Computed values

Calculations on SnCs2Br2I4 in Imm2 (-1.6% [001] uniaxial strain) with HSE06@PBE yield a calculated bandgap of 1.25 eV. As measured, SnCs2Br2I4 (alloy, Fm-3m) has an optical gap of 1.4 eV (film, UV-vis-NIR absorption edge).